Computed values

Within DFT (PBEsol), WPdPt (Cmcm) ((100) biaxial strain, ε = +1.2%) is found to have a theoretical band gap of 0.00 eV. Ta2Ir (I4/mmm) (with the lattice vectors of Zr2Ir) was studied in DFT (PBEsol), where its theoretical band gap equals 0.00 eV. In experiments on Cu2HgI4 (I-42m), the band gap is 1.96 eV (film, optical measurement). beta-cuprous mercuric iodide (I-42m) was studied in HSE06 hybrid DFT, where its theoretical band gap equals 1.95 eV. WMo2 (P4/mmm) (with the lattice vectors of TaMo2) was studied in HISS, where its theoretical band gap equals 0.00 eV.